Calculated properties

Pb<sub>2</sub>Li<sub>2</sub>Se<sub>3</sub> (C2/m); DFT-HSE06; computed band gap: 1.25 eV
TaGeAs (P3<sub>2</sub>12); DFT-HSE06; computed band gap: 0.00 eV
NbW<sub>3</sub>Si<sub>8</sub> (P4/mmm); DFT-HSE06; computed band gap: 0.00 eV
SrGeAs<sub>2</sub>O<sub>8</sub> (C2/m); CAM-B3LYP; computed band gap: 8.19 eV
Sc3Y2GaN6 (P-6m2); DFT-HSE06; computed band gap: 2.25 eV
ordered W<sub>0.5</sub>Mo<sub>0.5</sub>SeS (P1); HSE06+D3(BJ); computed band gap: 1.22 eV [measured: W0.5Mo0.5SeS (alloy, P63/mmc): optical gap 1.74 eV (nanostructure, UV-Vis absorbance)]
beryllium monoxide (BeO) (P6<sub>3</sub>/m), under 1.5 GPa; DFT-HSE06; computed band gap: 8.31 eV [measured: BeO (P63mc) at ambient pressure: band gap 10.4 eV]
indium(II) sulfide (InS) (R-3m), sheared by +4.5% between the [11-20] and [0001] axes; HSE06+D3; computed band gap: 1.74 eV [measured: unstrained InS (Pnnm): band gap 1.9 eV (single crystal, 300 K, optical measurements)]
dibismuth tetroxide (BiO<sub>2</sub>) (C2/c); TPSS; computed band gap: 1.42 eV [measured: band gap 2.0 eV (powder)]
Bi<sub>3</sub>ScAs<sub>4</sub>O<sub>16</sub> (P2); DFT-HSE06; computed band gap: 4.42 eV
C<sub>2</sub>HgN<sub>2</sub>S<sub>2</sub> (P2<sub>1</sub>/c); GW (G0W0@HSE06); computed band gap: 5.05 eV
ordered Sr<sub>0.5</sub>Ca<sub>0.5</sub>S (R-3m), under biaxial strain of +3% in the (10-10) plane, other dimensions fixed; DD-RSH-CAM; computed band gap: 4.14 eV
CuAuPt<sub>2</sub> (P4/mmm); DFT-HSE06; computed band gap: 0.00 eV
Zr<sub>4</sub>C<sub>3</sub>O (Pm-3m); HISS+SOC; computed band gap: 0.00 eV
ordered Mg<sub>0.5</sub>Zn<sub>0.5</sub>Se (R-3m); TASK; computed band gap: 1.84 eV
VZrSi (P4/nmm), using the NbVSi cell parameters; DFT-HSE06; computed band gap: 0.00 eV
PdTa (Pmma); rev-vdW-DF2; computed band gap: 0.00 eV
IrTiSb (F-43m), using the TiIrBi cell parameters; AM05; computed band gap: 0.74 eV [measured: unstrained IrTiSb (F-43m): optical gap 2.4 eV (diffuse reflectance)]
tau-manganese aluminum (P4/mmm); HISS; computed band gap: 0.00 eV
In2AlN2As (P3m1); HISS; computed band gap: 0.00 eV
Cu<sub>3</sub>TlO<sub>2</sub> (P2); LAK; computed band gap: 0.43 eV
HfK<sub>2</sub>Cl<sub>2</sub>I<sub>4</sub> (C2/m), uniaxial ε_[001] = +2.4%, ε<sub>⊥</sub> = 0; DFT (LDA); computed band gap: 2.09 eV
MnCo2InGa2 (I4/mmm); DFT-r2SCAN (remark: doubtful); computed band gap: 0.00 eV
ordered MoGe<sub>0.5</sub>Si<sub>1.5</sub> (Pmm2), using the Ti<sub>2</sub>GeSi<sub>3</sub> cell parameters; DFT-HSE06; computed band gap: 0.00 eV